Calculated properties

BLYP gives Au_Mg (site 2 of 2) in clinoenstatite-type magnesium metagermanate (12.5% Au doping) (remark: doubtful) a theoretical widest gap near the Fermi level of 0.991 eV. Experiment gives undoped MgGeO3 (Pbca) an optical gap of 5.68 eV (polycrystal, 295 K, diffuse reflectance). PBEsol0 predicts that Bi_Ti in SrTiF6 (strontium hexafluorotitanate) (space group Fm-3m) (1 of 4 replaced) has a theoretical widest gap near the Fermi level of 2.879 eV, a theoretical gap between filled and empty levels of 2.265 eV, a net spin moment of the cell of 1 μB and a largest spin moment on one atom of 0.256 μB. mBEEF gives Li2MnBr5 (space group Cm) a theoretical widest gap near the Fermi level of 1.260 eV and a theoretical gap between filled and empty levels of 1.089 eV. LAK gives Li2FeBr4 (space group Cmmm) a theoretical widest gap near the Fermi level of 1.085 eV and a theoretical gap between filled and empty levels of 0.604 eV. DFT-HSE06 gives B2 cesium auride a theoretical widest gap near the Fermi level of 1.160 eV and a theoretical gap between filled and empty levels of 1.160 eV. In the lab, it shows an optical gap of 2.5 eV (strong excitonic absorption threshold, weaker absorption at lower energies, optical absorption). DFT-PBEsol gives neutral Se_i in K2SnSe3 (space group P-1) (36-atom supercell) a theoretical widest gap near the Fermi level of 1.323 eV and a theoretical gap between filled and empty levels of 1.323 eV. N12 predicts that neutral O_i in Ga2MnWO8 (space group Cmmm) (24-atom supercell) has a theoretical widest gap near the Fermi level of 0.847 eV and a theoretical gap between filled and empty levels of 0.847 eV. DFT-HSE06 gives neutral S_Ag in YAgS2 (space group P3m1) (36-atom supercell) (remark: doubtful: a label or description may not fit the structure that was computed) a theoretical widest gap near the Fermi level of 2.498 eV, a theoretical gap between filled and empty levels of 0.398 eV, a net spin moment of the cell of 1 μB and a largest spin moment on one atom of 0.209 μB. DFT-HSE06 gives a vanadium-for-Cd substitution in chalcopyrite cadmium silicon phosphide (1 of 10 replaced) (remark: doubtful) a theoretical widest gap near the Fermi level of 1.325 eV. When undoped CdSiP2 (I-42d) is measured, the band gap is 2.2 eV. DFT-HSE06 predicts that Mg substituting for Hg in HgZn2S2Se (space group P3m1) (1 in 4) has a theoretical widest gap near the Fermi level of 1.993 eV and a theoretical gap between filled and empty levels of 1.993 eV. DFT-HSE06 predicts that Sr_Y in KYIn2Cl6 (space group R3) (1 of 4 replaced) has a theoretical widest gap near the Fermi level of 2.644 eV, a theoretical gap between filled and empty levels of 1.057 eV, a net spin moment of the cell of 1 μB and a largest spin moment on one atom of 0.370 μB. r2SCAN50 predicts that Zr3GeO8 (space group I-42m) has a theoretical widest gap near the Fermi level of 9.266 eV and a theoretical gap between filled and empty levels of 9.266 eV.